{"compound": "PtPdF5", "space_group": "C2/c", "system": "neutral Pt-on-Pd antisite, 28-atom cell", "method": "vdW-DF3-opt1", "density of states within about 0.4 eV of the Fermi level [states/eV per atom]": 0.428}
{"compound": "Ta-Nb-Rh compound Ta5NbRh2", "space_group": "#115", "system": "neutral V_Rh, 32 atoms per supercell", "method": "r2SCAN", "density of states within about 0.4 eV of the Fermi level [states/eV per atom]": 0.737}
{"compound": "Ca-Au-Ag compound CaAu10Ag2", "space_group": "#2", "system": "Zn_Ag, 1 of 4 replaced", "method": "r2SCAN", "density of states within about 0.4 eV of the Fermi level [states/eV per atom]": 0.259}
{"compound": "Pt-Ni-Cu-Al compound PtNi3CuAl3", "space_group": "#99", "method": "r2SCAN", "density of states within about 0.4 eV of the Fermi level [states/eV per atom]": 0.411}
{"compound": "Nb4AlC2As", "space_group": "#187", "system": "neutral Al_i, 32 atoms per supercell", "method": "HSE06", "density of states within about 0.4 eV of the Fermi level [states/eV per atom]": 0.312}
{"compound": "niobium titanium carbide (Nb2Ti3C5)", "space_group": "#166", "system": "neutral V_C (site 1 of 3), 40 atoms per supercell", "method": "HSE12s", "density of states within about 0.4 eV of the Fermi level [states/eV per atom]": 0.236}
{"compound": "Au-In-Bi compound Au4In7Bi", "space_group": "#215", "method": "AM05", "density of states within about 0.4 eV of the Fermi level [states/eV per atom]": 0.341}
{"compound": "Ba4Al4P4ON", "space_group": "#65", "method": "PBEsol", "density of states within about 0.4 eV of the Fermi level [states/eV per atom]": 0.393, "energy of mixing from Ba2Al2P2O and Ba2Al2P2N in the I4/mmm structure [meV/atom]": -7.882}
{"compound": "Sr2Cu3Se2O2", "space_group": "I4/mmm", "system": "neutral Cu interstitial, 36-atom cell", "method": "PBEsol", "remark": "doubtful: a missing or small moment may come from starting with too little spin, or none", "density of states within about 0.4 eV of the Fermi level [states/eV per atom]": 0.084}
{"compound": "Sc-Ru-Sn compound ScRu3Sn2", "space_group": "#164", "system": "neutral V_Ru (next to 6 Ru, 1 Sc and 7 Sn), 36 atoms per supercell", "method": "r2SCAN", "remark": "doubtful", "density of states within about 0.4 eV of the Fermi level [states/eV per atom]": 0.360}
{"compound": "La-Au compound LaAu6", "space_group": "#15", "system": "neutral V_La, 28 atoms per supercell", "method": "BEEF-vdW", "density of states within about 0.4 eV of the Fermi level [states/eV per atom]": 0.364}
{"compound": "Y5Sb3", "space_group": "P63/mcm", "system": "neutral Y vacancy (8-fold site), 32-atom cell", "method": "r2SCAN", "density of states within about 0.4 eV of the Fermi level [states/eV per atom]": 0.691}
{"compound": "Nb-V-Mo compound Nb3V8Mo", "space_group": "#156", "system": "Ti_Nb (next to 4 Nb and 12 V), 1 of 9 replaced", "method": "r2SCAN", "density of states within about 0.4 eV of the Fermi level [states/eV per atom]": 0.891}
{"compound": "calcium iridium nickel phosphide (Ca2Ir4NiP3)", "space_group": "#115", "method": "r2SCAN", "density of states within about 0.4 eV of the Fermi level [states/eV per atom]": 0.516}
{"compound": "Ir-Ni compound IrNi", "space_group": "#59", "method": "r2SCAN", "density of states within about 0.4 eV of the Fermi level [states/eV per atom]": 1.369}
{"compound": "La-Au-Cu compound La3Au2Cu4", "space_group": "#12", "system": "neutral V_Au, 27 atoms per supercell", "method": "PBEsol", "density of states within about 0.4 eV of the Fermi level [states/eV per atom]": 0.701}
{"compound": "Ir-Rh-Al compound IrRh2Al3", "space_group": "#123", "system": "neutral Ir_Al (next to 8 Rh), 24 atoms per supercell", "method": "HSE03", "density of states within about 0.4 eV of the Fermi level [states/eV per atom]": 0.308}
{"compound": "CeNiB4", "space_group": "I4/mmm", "system": "Ba substituting for Ce (21-fold site), 1 in 4", "method": "PBEsol+SOC", "density of states within about 0.4 eV of the Fermi level [states/eV per atom]": 0.875}
{"compound": "awaruite (Ni3Fe)", "expt.": "ordered moment = 2.75 μB (for Fe, neutron diffraction)", "method": "WC", "density of states within about 0.4 eV of the Fermi level [states/eV per atom]": 0.871, "spin polarisation near the Fermi level [%]": -57.72, "largest spin moment on one atom [μB]": 2.840}
{"compound": "rock salt scandium monoselenide", "system": "Bi_Sc, 1 of 16 replaced", "method": "PBEsol", "density of states within about 0.4 eV of the Fermi level [states/eV per atom]": 0.678}
{"compound": "zirconium titanium tantalum silicide (ZrTi3Ta6Si8)", "space_group": "#1", "method": "r2SCAN", "density of states within about 0.4 eV of the Fermi level [states/eV per atom]": 0.385, "energy of mixing from Ti2Ta3Si4 and Zr2Ta3Si4 in the P21/c structure [meV/atom]": 2.847}
{"compound": "scandium silicide (Sc5Si3)", "space_group": "#193", "system": "Bi_Sc (8-fold site), with 10% bismuth", "method": "PBEsol", "density of states within about 0.4 eV of the Fermi level [states/eV per atom]": 0.722}
{"compound": "Zr6ON", "space_group": "#149", "method": "LDA", "density of states within about 0.4 eV of the Fermi level [states/eV per atom]": 0.757}
{"compound": "barium platinum phosphide (BaPtP2)", "space_group": "#10", "system": "neutral Pt_P, 32 atoms per supercell", "method": "vdW-DF2", "density of states within about 0.4 eV of the Fermi level [states/eV per atom]": 0.206}